Calculated properties

MoVSSe3 (space group P3m1) by optB88-vdW (remark: doubtful: it includes the strain energy of another functional's geometry) → formation energy -0.8 eV per atom
AlGa3PSb3 (space group Cm), -2% equibiaxial strain in (010) by B1WC → calculated band gap 0.6 eV
BiSb3STe5 (space group Pm), uniaxially strained by -1.2% along [001] by r2SCAN+D3(BJ) → lattice constant a 7.356 Å, lattice constant b 4.251 Å, lattice constant c 10.43 Å, density 6.494 g/cm³, mean distance to the nearest neighbour 2.920 Å, shortest distance from Bi to its first shell of neighbours 2.943 Å
Na2PdO2 (space group Cmc21) by r2SCAN0 → calculated smallest direct gap 5.025 eV
Al5P2As2Sb (space group I-4m2) by DFT-LDA → volume 22 Å³ per atom
WPtRu (space group P4/nmm) by SCAN+rVV10 → density of states within about 0.2 eV of the Fermi level 0.548 states/eV per atom
Sn2ZrCaO7 (space group C2) by hybrid DFT (HSE06) (remark: doubtful: it includes the strain energy of another functional's geometry) → formation energy -2.4 eV per atom
Ti2SiC (space group P4/mmm) by LDA (VWN) (remark: doubtful: it includes the strain energy of another functional's geometry) → energy of mixing from TiC and TiSi in the Fm-3m structure 443.9 meV/atom
ZnAgPd2 (space group P4/mmm) by rMS-RPBEl → volume 15 Å³ per atom
RuTi3 (space group Immm) by MACE-MPA-0 (machine-learned potential) → lowest optical phonon at the zone centre (negative if imaginary) 150.8 cm⁻¹
Cu2Al3 (space group P-3m1) by HSE03 → calculated band gap 0.0 eV
CdMnFr2BrCl5 (space group Cm) by hybrid DFT (HSE06) → formation energy -1.7 eV per atom
GaSr2O3H (space group I4mm) by r2SCAN+D3(BJ) → mean electron effective mass 0.45 electron masses
In2WAsO8 (space group Cmmm) by DFT (r2SCAN) → density 7.296 g/cm³, mean distance to the nearest neighbour 1.941 Å, lattice constant a 6.596 Å, lattice constant b 6.853 Å, lattice constant c 6.207 Å, mean distance from the As site to its 6 nearest neighbours 1.925 Å
AgCuTl2S4 (space group I-42m), +3.6% biaxial strain in the (001) plane by DFT-LDA (remark: without LO-TO splitting) → highest zone-center phonon frequency 291 cm⁻¹
CsCl-type RuSi by PET-MAD-S 1.6 (machine-learned potential) (remark: without LO-TO splitting) → highest zone-center phonon frequency 246 cm⁻¹
SnZnAg2S4 (space group Pc) by PET-OMat-S (machine-learned potential) → formation energy -0.4 eV per atom
Ga2Cu4ZrSc (space group P-6m2) by hybrid DFT (HSE06) (remark: doubtful: it includes the strain energy of another functional's geometry) → formation energy -0.4 eV per atom
PdAuZn (space group Cm) by DFT-LDA → calculated band gap 0.0 eV
h-BN-type MgO, +1.5% equibiaxial strain in (11-20) by hybrid DFT (HSE06) → volume 11 Å³ per atom [lab value: unstrained MgO (Fm-3m): volume = 9.33 Å³/atom (diffraction)]
Ga2LaMg (space group P4/mmm) by optB88-vdW → formation energy -0.4 eV per atom
Ru2TaZr (space group P4/mmm) by DFT (PBEsol) (remark: without LO-TO splitting) → highest zone-center phonon frequency 207 cm⁻¹
Mo3In (space group Pm-3n) by DFT (PBEsol) → lowest optical phonon at the zone centre (negative if imaginary) 98.11 cm⁻¹
SnCa3Sr3S8 (space group R-3m), uniaxially strained by +1.5% along [11-20] by DFT (r2SCAN) → lowest optical phonon at the zone centre (negative if imaginary) 74.54 cm⁻¹, mean electronic relative permittivity 4.495, long-wavelength refractive index (mean over directions) 2.120